| formula | space group | system | observed | method | volume per atom [Å³ per atom] |
|---|---|---|---|---|---|
| AlTi₃B | Pm3̄m | - | - | PBE | 15.6 |
| NbMo₂CN₂ | P3m1 | - | - | optB86b-vdW | 10.5 |
| Cs2NaVCl6 | Fm-3m | - | volume 27.72 Å³/atom (296 K, diffraction) | PET-OMat-S (machine-learned potential) | 28.8 |
| GaCaSiH | P3m1 | - | volume 17.26 Å³/atom (diffraction) | TPSS | 17.0 |
| double perovskite barium magnesium tungstate | - | - | volume 13.35 Å³/atom (diffraction) | AM05 | 13.2 |
| 2H-SiC | P63mc | +1.6% biaxial strain in the (11-20) plane | unstrained SiC (P63mc): volume 10.34 Å³/atom (diffraction) | PBEsol | 10.6 |
| bcc calcium | - | - | Ca (Fm-3m): volume 43.34 Å³/atom (diffraction) | r2SCAN | 43.3 |
| hcp titanium | - | - | volume 17.66 Å³/atom (diffraction) | EAM (force field) | 17.9 |
| AgZr₂ | I4/mmm | - | volume 21.08 Å³/atom (diffraction) | PET-OMat-S (machine-learned potential) | 21.5 |
| B3 beryllium telluride | - | +0.5% uniaxial strain along [111] | - | CHGNet 0.3.0+D3(BJ) (machine-learned potential) | 21.8 |
| hcp cadmium | P6₃/mmc | - | volume 21.59 Å³/atom (diffraction) | PET-OMAD-S (machine-learned potential) | 21.0 |
| B2 RhAl | Pm-3m | at 6 GPa | - | PET-OMAD-S (machine-learned potential) | 12.7 |
| AlB2-type niobium diboride | - | - | - | PBEsol | 9.1 |
| Mg2ZnO3 | I4/mmm | +0.75% biaxial strain in the (001) plane | - | PBEsol | 9.6 |
| B₈P₇N | P3m1 | - | - | PBEsol | 10.8 |
| rock-salt calcium sulfide | - | +2.4% uniaxial strain along [001] | unstrained CaS (Fm-3m): volume 23.03 Å³/atom (diffraction) | PBEsol | 22.7 |